LuRu2 (P63/mmc): theory against experiment

### Debye temperature
| source | value | notes |
|---|---|---|
| DFT (r2SCAN) | 261 K | calculated |
| expt. | 250 K | calorimetric, T³ term of the low-temperature heat capacity |

### Band gap
| source | value | notes |
|---|---|---|
| DFT (r2SCAN) | 0.00 eV | calculated |
| expt. | 0 eV | C14, a metal, no gap |